First-principles data

* B₃Ca₄LaO₁₀ (No. 8), under 5 GPa: hybrid DFT (HSE06) theoretical band gap 6.31 eV
* K2AlO2F (P-3m1): DFT (r2SCAN) theoretical band gap 5.08 eV
* Au₂InSnSr (No. 44): hybrid DFT (HSE06) theoretical band gap 0.00 eV
* LiSrP (P-6m2): sX-LDA theoretical band gap 1.09 eV
* FeLaRhSi₂ (No. 22): hybrid DFT (HSE06) theoretical band gap 0.00 eV
* B₂O₆SnTi (No. 148): r²SCAN+rVV10 theoretical band gap 2.10 eV
* BrI₂ (No. 5), uniaxial [010] strain of +2%: HSE12s+SOC theoretical band gap 1.89 eV
* CsF₆I (No. 148), +1% biaxial strain parallel to (10-10): hybrid DFT (HSE06) theoretical band gap 5.30 eV
* AlLu (No. 221), uniaxial [001] strain of +0.8%: optB86b-vdW theoretical band gap 0.00 eV
* CaNNbO₂ (No. 99): TPSSh theoretical band gap 2.89 eV; vs measured: CaNNbO2 (Pnma): optical gap 1.9 eV (powder, diffuse reflectance onset)
* CdGeLi₂S₃Se (No. 8): r²SCAN+SOC theoretical band gap 2.37 eV
* Al₈CoNb₂ (No. 123): hybrid DFT (HSE06) theoretical band gap 0.00 eV
* moissanite-6H (CSi), (10-10)-plane biaxial strain: +1%, cell clamped out of plane: r²SCAN+D4 theoretical band gap 2.28 eV; vs measured: unstrained CSi (6H, P63mc): band gap 3.0 eV (300 K)
* Ba₂O₆SnZr (No. 123): DFT (r2SCAN) theoretical band gap 2.99 eV; vs measured: BaZr0.5Sn0.5O3 (alloy, Pm-3m): band gap 4.2 eV (UV-vis diffuse reflectance at room temperature)
* RbTaOI2Br2 (C2): HSE06+D3(BJ) theoretical band gap 1.85 eV
* Co₂GeNiSi (No. 187): DFT-PBEsol theoretical band gap 0.00 eV
* As₂BaBe₂ (No. 139), at the lattice parameters of BaBe₂P₂: hybrid DFT (HSE06) theoretical band gap 0.51 eV
* ordered Mg₀.₅Zn₀.₅O (No. 123), uniaxial [110] strain of -1%: hybrid DFT (HSE06) theoretical band gap 3.48 eV; vs measured: Mg0.5Zn0.5O (alloy): band gap 4.5 eV (film, metastable solid solution)
* AgF₆KPt (No. 149), at the lattice parameters of RbAgPtF₆: DD-PBE0 theoretical band gap 7.24 eV
* VZrTa2Ge2 (I4mm): PBEsol+DMFT theoretical band gap 0.00 eV
* Sn₆Ta₅V (No. 12): DFT-PBEsol theoretical band gap 0.00 eV
* full-Heusler Ru₂SnZr: r²SCAN-L theoretical band gap 0.00 eV
* ideal β-cristobalite GeO₂ (No. 227): GW (G0W0@r²SCAN) theoretical band gap 6.71 eV; vs measured: GeO2 (rutile, P42/mnm): band gap 4.68 eV (10 K, optical absorption)
* In₂N₇Sc₂Y₃ (No. 160): hybrid DFT (HSE06) theoretical band gap 1.91 eV
* AlHfPtPd (F-43m): hybrid DFT (HSE06) theoretical band gap 0.00 eV
* In3Al2P2As3 (Imm2), +1.5% shear strain between [100] and [001]: LAK theoretical band gap 1.62 eV
* TaTiFe4 (F-43m), on the lattice of HfTiFe4: DFT (LDA) theoretical band gap 0.00 eV
* AsAu₂InS₄ (No. 1), at the lattice parameters of InAu₂AsSe₄: sX-LDA theoretical band gap 1.75 eV
* ordered HgS₀.₅Se₀.₅ (No. 122), at the lattice parameters of Cd₂SSe: r²SCAN+D4 theoretical band gap 0.00 eV
* AsCo₄P₃S₃Se (No. 146): hybrid DFT (HSE06) theoretical band gap 1.81 eV
* SrIn2Se4 (I422): DD-RSH-CAM theoretical band gap 2.99 eV
* AuCa₂NNi (No. 123): r²SCAN+rVV10 theoretical band gap 0.00 eV